DFT results

MoGeSi (I4mm, #107) / SevenNet-l3i5 (machine-learned potential) / formation energy per atom: -0.3 eV atom⁻¹
SrCaScReO6 (F-43m, #216), superlattice with 1/1 periodicity / WC / average DOS within approximately ±0.4 eV of the Fermi level: 0.385 states/eV per atom
SiMoN2 (P6_3/mmc, #194) / PBE / average DOS within approximately ±0.4 eV of the Fermi level: 0.288 states/eV per atom
VS2, sheet, two layers, parallel, S over S / PBE+D3(BJ) / average DOS within approximately ±0.2 eV of the Fermi level: 0.397 states/eV per atom / spin polarization P close to the Fermi level: -22.03 % / maximum spin magnetic moment on a single atom: 0.801 μ_B / interlayer binding energy Eb of the two sheets: 0.381 J/m²
lanthanum yttrium aluminum oxide LaYAl2O6 (R32, #155), superlattice with 1/1 periodicity / SevenNet-0 (machine-learned potential) / V/N: 11 Å³/atom
CoNiAgCuSn4 (P2/m, #10), superlattice with 1/1 periodicity / r2SCAN+rVV10 (remark: doubtful: it includes the strain energy of another functional's geometry) / formation energy per atom: 0.0 eV atom⁻¹
WS2, sheet / PBE+D3(BJ) / formation energy per atom: -0.9 eV atom⁻¹
PtSSe, sheet, two layers, turned 180°, Se over Se / rSCAN (remark: doubtful) / electron affinity (EA): 5.4 eV
diindium tritelluride (In2Te3), free-standing 2D crystal, parallel-stacked bilayer, Te on top of Te / LDA (VWN) / average DOS within approximately ±0.2 eV of the Fermi level: 0.455 states/eV per atom
indium monosulfide (InS), free-standing 2D crystal, double layer, interlayer rotation 180°, S–S eclipsed across the interface / PBE+D3(BJ) / interlayer binding energy Eb of the two sheets: 0.179 J/m²
antimony(III) telluride (Sb2Te3), free-standing 2D crystal / r²SCAN / E_vac − E_VBM: 5.0 eV
titanium molybdenum tungsten carbide Ti2MoWC2 (P3m1, #156), superlattice with 1/1 periodicity / LDA / V/N: 12 Å³/atom
RbLaHfZrO6 (Amm2, #38), superlattice with 2/2 periodicity / PBE / hole eff. mass (directional harmonic avg.): 1.473 m0
GeBi2SeTe3, sheet, two layers, turned 180°, Se over a deeper Te / HSE03 (remark: doubtful: the step to a band edge, which was taken from another method's bands, may not hold here) / computed bandgap energy: 0.0 eV
face-centered cubic gold / PW91 / average DOS within approximately ±0.4 eV of the Fermi level: 0.293 states/eV per atom
platinum(IV) oxide (PtO2), free-standing 2D crystal, 2L, θ = 180°, O aligned over a deeper O atom / rSCAN / electron affinity (EA): 5.6 eV
strontium subnitride (Sr2N) (R-3m, #166) / PET-OMat-S (machine-learned potential) / formation energy per atom: -0.6 eV atom⁻¹
MnCoPtNi intermetallic (Pmmm, #47) / BLYP / average DOS within approximately ±0.4 eV of the Fermi level: 1.182 states/eV per atom / spin polarization P close to the Fermi level: -28.26 % / maximum spin magnetic moment on a single atom: 3.363 μ_B
indium monotelluride (InTe), free-standing 2D crystal, double layer, interlayer rotation 180°, Te–Te eclipsed across the interface / PET-OMat-S+D3(BJ) (machine-learned potential) / interlayer binding energy Eb of the two sheets: 0.168 J/m²
magnesium zinc cadmium telluride Mg2ZnCdTe4 (P-4m2, #115), superlattice with 1/1 periodicity / mBJ / hole eff. mass (directional harmonic avg.): 0.428 m0
MoWRe6 intermetallic (P-6m2, #187), superlattice with 2/2 periodicity / LDA / average DOS within approximately ±0.4 eV of the Fermi level: 0.985 states/eV per atom
MoWGe2Si2 (C2/m, #12), superlattice with 2/2 periodicity / PBE / average DOS within approximately ±0.4 eV of the Fermi level: 0.179 states/eV per atom
germanium-I / LDA / Voigt–Reuss–Hill shear modulus: 48.29 GPa / modulus of elasticity (Hill average): 117.1 GPa / second-order elastic constant C11: 114.2 GPa / second-order elastic constant C12: 44.84 GPa / second-order elastic constant C44: 60.31 GPa [experiment: shear modulus = 54.8 GPa, Young's modulus = 132 GPa, C11 = 126 GPa (cubic, single crystal), C12 = 47.7 GPa (300 K), C44 = 67.1 GPa (diamond structure)]
cadmium mercury oxide CdHgO2 (P4/nmm, #129), superlattice with 4/4 periodicity / PBEsol / V/N: 14 Å³/atom [experiment: CdHgO2 (C2/m): volume = 15.04 Å³/atom (diffraction)]